Simulation summary

## F3Gd (P6_3/m)
r²SCAN results
remark: the magnetic order is undecided
net magnetic moment: 1.75 μB per atom
expt.: F3Gd (Pnma): saturation moment per atom = 1.75 μB (powder, 2 K, VSM magnetometry)

## KAu(IO3)4 (P1)
r²SCAN results
net magnetic moment: 0.00 μB per atom